Calculated properties

formula, space group, system, functional, remark, result, measured
Cr5FeIr2N2, I4/mmm, -, DFT-PBEsol, -, spin polarisation near the Fermi level 7.47 %; shear modulus (Hill average) 187.8 GPa; Young's modulus (Hill average) 460.5 GPa; highest zone-centre vibration of the computed cell 721.6 cm⁻¹; Poisson's ratio (Hill average) 0.226; longitudinal speed of sound in a polycrystal 6.830 km/s, -
AlGa4Sb6Sc, P3m1, -, DD-RSH-CAM, -, calculated smallest direct gap 0.994 eV, -
ordered In0.8Al0.2P0.6Sb0.4, Imm2, -, DFT (r2SCAN), without LO-TO splitting, highest zone-center phonon frequency 364 cm-1, -
HgLaS2, Pmma, -, hybrid DFT (HSE06), -, calculated band gap 0.00 eV, -
Cu2NiW, P4/mmm, -, PET-OMat-S (machine-learned potential), -, formation energy 0.44 eV/atom, -
Al2Co2Si, P-3m1, -, DFT-PBEsol, -, "resistivity times mean free path, ρλ (in the basal plane) 8.472 10⁻¹⁶ Ω m²; resistivity times mean free path, ρλ (along c) 14.29 10⁻¹⁶ Ω m²; Poisson's ratio (Hill average) 0.255; longitudinal speed of sound in a polycrystal 7.645 km/s; transverse speed of sound in a polycrystal 4.382 km/s; elastic Debye temperature 622.1 K", -
CoCu2Se4Si, I-42m, -, DFT (r2SCAN), not the ground state, volume 20.8 Å³/atom, -
CrNi3P3Pd2, Amm2, -, rVV10, -, formation energy -0.39 eV/atom, -
BaO6Ta2, P4/mmm, -, DFT-PBEsol, without LO-TO splitting, highest zone-center phonon frequency 884 cm-1, -
Na2InGaTe4, I-42m, -, DFT-PBEsol, -, mean electron effective mass 0.13 m_e, -
Ag2O6TeZr, R3, -, r2SCAN+D3(BJ)-ATM, -, formation energy -1.57 eV/atom, -
Ca2O4Pt, Pbam, -, TASK, -, mean electron effective mass 1.52 m_e, -
HfSeTe, P3m1, at p = 3 GPa, hybrid DFT (HSE06), -, calculated band gap 0.00 eV, -
NiRu2, P-3m1, under biaxial strain of +0.8% in the (0001) plane, DFT (r2SCAN), -, lattice constant a 2.663 Å; lattice constant c 6.293 Å; density 11.21 g/cm³; mean distance to the nearest neighbour 2.599 Å; shortest distance from Ru to its first shell of neighbours 2.597 Å; longest distance from Ru to its first shell of neighbours 2.663 Å, -
Hg4Se3Te, R3m, -, HISS+SOC, -, calculated band gap 0.00 eV, -
AgCs3Rb2Sb2, R-3m, -, rev-vdW-DF2, -, volume 44.2 Å³/atom, -
ordered Hf0.75Zr0.25TaN, I4mm, -, PET-OMat-S (machine-learned potential), -, bulk modulus 212 GPa, -
F2LiO4Sb3, Amm2, -, DFT-PBEsol, -, formation energy -1.67 eV/atom, -
Mg2GaSi, Amm2, -0.75% uniaxial strain along [100], DFT (r2SCAN), -, lattice constant a 3.886 Å; lattice constant b 4.111 Å; lattice constant c 9.556 Å; density 3.186 g/cm³; mean distance to the nearest neighbour 2.579 Å; shortest distance from Ga to its first shell of neighbours 2.456 Å, -
ordered Si0.5Ge0.5, Imm2, under biaxial strain of -1.6% in the (001) plane, DFT (r2SCAN), -, "energy relative to the unstrained cell 6.216 meV/atom; mean in-plane stress, positive in tension -2.708 GPa", -
SeTe2Zn3, Imm2, -, PET-OMAD-S+D3(BJ) (machine-learned potential), -, lowest optical phonon at the zone centre (negative if imaginary) 48.98 cm⁻¹; mean lattice thermal conductivity at 300 K 12.01 W/(m K); mean lattice thermal conductivity at 300 K with a single isotope of each element 12.41 W/(m K), -
TiTaWAl, F-43m, -, DFT (LDA), -, volume 15.7 Å³/atom, -
AlN3Sc2, Immm, at p = 10 GPa, DFT-PBEsol, -, lattice constant a 3.021 Å; lattice constant b 4.352 Å; lattice constant c 9.038 Å; density 4.441 g/cm³; mean distance to the nearest neighbour 2.099 Å; shortest distance from N to its first shell of neighbours 2.063 Å, -
CsRhTe2, R-3m, -, DFT (r2SCAN), -, formation energy -0.72 eV/atom, -
FePd, I41/amd, -, PET-OMat-S (machine-learned potential), without LO-TO splitting, highest zone-center phonon frequency 218 cm-1, -
ordered Mg0.25Zn0.75Te, P-43m, -, DFT (LDA), -, calculated smallest direct gap 1.414 eV, "Mg0.25Zn0.75Te (alloy, F-43m): band gap 2.4 eV (UV-vis-NIR transmittance)"
Hf2N4Zr3, P-3m1, -, DFT (LDA), -, density of states within about 0.2 eV of the Fermi level 0.521 states/eV per atom, -
Cs4CuKO2Te, P4/mmm, -, hybrid DFT (HSE06), -, calculated band gap 2.00 eV, -
CuYSn, P63mc, -, OFR2, -, formation energy -0.67 eV/atom, -
NaLiCa2SbP, Pm, -, HSEsol, -, shear modulus (Hill average) 12.26 GPa; Young's modulus (Hill average) 33.03 GPa; highest zone-centre vibration of the computed cell 346.3 cm⁻¹; Poisson's ratio (Hill average) 0.347; longitudinal speed of sound in a polycrystal 4.422 km/s; transverse speed of sound in a polycrystal 2.140 km/s, -
ordered Mg0.5Cd0.5S0.5Se0.5, P3m1, at p = 6 GPa, DFT-PBEsol, -, change in volume -8.621 %, -
CrRh2Sn, I4/mmm, +2% uniaxial strain parallel to [110], hybrid DFT (HSE06), -, net magnetic moment 0.00 μB/atom, -